Experimentally, Yb2Ti2O7 (Fd-3m) has a bulk modulus of 219 GPa (high-pressure X-ray diffraction).
Q: What does hybrid DFT (HSE06) give for pyrochlore ytterbium titanate?
A: The incompressibility is 211 GPa.

Experiment gives BiPS4 (Ibca) a volume of 24.13 Å³/atom (diffraction).
Q: What does r2SCAN+D4 give for bismuth thiophosphate (BiPS4) in Ibca?
A: The cell volume per atom is 24.0 Å3/atom.

Measurements on HfRh (Pm-3m) find a volume of 16.80 Å³/atom (diffraction).
Q: What does OFR2 give for CsCl-type HfRh?
A: The cell volume per atom is 16.9 Å3/atom.

In experiments on TaNi3 (P21/m), a = 4.532, b = 5.125, c = 8.632 Å (quoted cell, on the paper's own axes).
Task: estimate the BLYP result for TaNi3 in P21/m.
Answer: unit cell dimension a 4.606 Å, lattice parameter b 5.194 Å, unit-cell edge length c 8.784 Å and lattice angle β 100.78 °

In experiments on CuAl2 (I4/mcm), the volume is 14.96 Å³/atom (diffraction).
Q: What does revPBE+D3 give for θ-copper dialuminide in I4/mcm?
A: The cell volume per atom is 13.9 Å3/atom.

Task: estimate the vdW-DF2 result for Ag2Lu in I4/mmm.
Answer: cell volume per atom 22.6 Å3/atom

Experimentally, CdGeAs2 (I-42d) has a band gap of 0.57 eV.
Task: estimate the G0W0@r2SCAN result for chalcopyrite cadmium germanium arsenide (structure from r2SCAN with the rVV10 vdW correction).
Answer: calculated Eg^dir 0.42 eV

Measurements on Mn3S12Sb4Sm2 (C2/m) find a volume of 22.05 Å³/atom (293 K, diffraction).
Task: estimate the DFT (r2SCAN) result for Mn3S12Sb4Sm2 in C2/m.
Answer: cell volume per atom 22.1 Å3/atom

Q: What does DFT-PBE give for rutile iridium oxide?
A: The net magnetic moment μ is 0.00 μB per atom.

Experimentally, FeCO3 (R-3c) has a bulk modulus of 117 GPa.
Task: estimate the hybrid DFT (HSE06) result for calcite-type iron carbonate.
Answer: incompressibility 118 GPa

In experiments on RhGe (Pnma), the formation enthalpy is -113.8 kJ/mol (direct synthesis calorimetry).
Task: estimate the DFT-PBE result for orthorhombic rhodium germanide.
Answer: formation enthalpy -0.54 eV/atom

When O6RbTe2Y (Pnma) is measured, the volume is 17.90 Å³/atom (298 K, diffraction).
Q: What does rev-vdW-DF2 give for O6RbTe2Y in Pnma?
A: The cell volume per atom is 17.6 Å3/atom.

Q: What does PBE+D3 give for In2O16Rb2Te6 in P-1?
A: The unit cell dimension a is 5.803 Å, the lattice parameter b is 7.613 Å, the unit-cell edge length c is 11.168 Å, the unit-cell parameter α is 79.69 °, the lattice angle β is 89.45 ° and the lattice angle γ is 69.88 °.

Task: estimate the LAK result for Ba2InSbSe5 in Cmc21.
Answer: formation enthalpy -1.35 eV/atom

Task: estimate the DFT (LDA) result for CdGe2Na2S6 in Cc.
Answer: unit cell dimension a 7.110 Å, lattice parameter b 12.466 Å, unit-cell edge length c 11.361 Å and lattice angle β 98.54 °

In experiments on TbPO4 (I41/amd), the highest zone-centre phonon is 1049 cm⁻¹ (zircon, single crystal, 298 K, highest Raman-active mode, B1g internal; 11 of 12 expected Raman modes observed, polarized Raman).
Q: What does BLYP give for terbium phosphate (TbPO4) in I41/amd (remark: without LO-TO splitting)?
A: The highest Γ-point phonon frequency is 984 1/cm.

Measurements on Al3Pt2 (P-3m1) find a = 4.207, c = 5.173 Å (Ni2Al3 type, powder XRD with LaB6 standard).
Q: What does PBE0 give for Al3Pt2 in P-3m1?
A: The unit cell dimension a is 4.224 Å and the unit-cell edge length c is 5.153 Å.

Task: estimate the PBEsol-1/2 result for bismuth oxyselenide (Bi2O2Se) in I4/mmm (r2SCAN-optimized structure).
Answer: calculated Eg^dir 2.72 eV

Q: What does DFT (LDA) give for CeIn5Rh in P4/mmm?
A: The formation enthalpy is -0.47 eV/atom.

Task: estimate the r2SCANh result for Ba3P4S16Tb2 in Pbcn (remark: 4f levels left out).
Answer: calculated band gap 3.38 eV

When TiS2 (P-3m1) is measured, the volume is 19.14 Å³/atom (diffraction).
Task: estimate the MS2 result for 1T-titanium disulfide.
Answer: cell volume per atom 20.6 Å3/atom

When CrF2 (P21/c) is measured, a = 3.513, b = 4.713, c = 5.565 Å (293 K, powder XRD, on the paper's own axes).
Task: estimate the DFT-PBE result for CrF2 in P21/c.
Answer: unit cell dimension a 3.736 Å, lattice parameter b 4.702 Å, unit-cell edge length c 5.515 Å and lattice angle β 120.14 °

In the lab, SrCrO4 (P21/c) shows a formation enthalpy of -1435 kJ/mol (monoclinic).
Task: estimate the r2SCAN0 result for SrCrO4 in P21/c.
Answer: formation enthalpy -2.26 eV/atom

Q: What does DFT (LDA) give for jadarite B3HLiNaO8Si?
A: The calculated band gap is 5.40 eV.

Measurements on ZnO (P63mc) find a formation enthalpy of -350.5 kJ/mol (hexagonal, 298 K).
Q: What does BLYP give for wurtzite zinc oxide in P63mc?
A: The formation enthalpy is -1.53 eV/atom.

Q: What does vdW-DF2 give for Na2O12Se4Zn3 in C2/c?
A: The unit cell dimension a is 12.511 Å, the lattice parameter b is 6.814 Å, the unit-cell edge length c is 15.192 Å and the lattice angle β is 90.63 °.

Task: estimate the G0W0@PBE result for orthorhombic strontium zirconate in Pnma (r2SCAN-optimized structure).
Answer: calculated band gap 5.72 eV

In experiments on ZrNi5 (F-43m), a = 6.707 Å (AuBe5 type, powder).
Q: What does DFT (r2SCAN) give for AuBe5-type ZrNi5 in F-43m?
A: The unit cell dimension a is 6.646 Å.

Q: What does r2SCAN0 give for fcc iridium?
A: The net magnetic moment μ is 0.00 μB per atom.

Measurements on SrSn2Se4 (Fdd2) find a = 21.892, b = 21.893, c = 13.547 Å (293 K, diffraction, on the paper's own axes).
Q: What does vdW-DF3-opt2 give for SrSn2Se4 in Fdd2 (remark: it relaxed far from the starting structure)?
A: The unit cell dimension a is 20.997 Å, the lattice parameter b is 21.138 Å and the unit-cell edge length c is 14.916 Å.

Q: What does DFT-PBEsol give for C15 ZrMo2 in Fd-3m?
A: The net magnetic moment μ is 0.00 μB per atom.

Task: estimate the hybrid DFT (HSE06) result for BaLa2O5Zn in I4/mcm.
Answer: formation enthalpy -2.89 eV/atom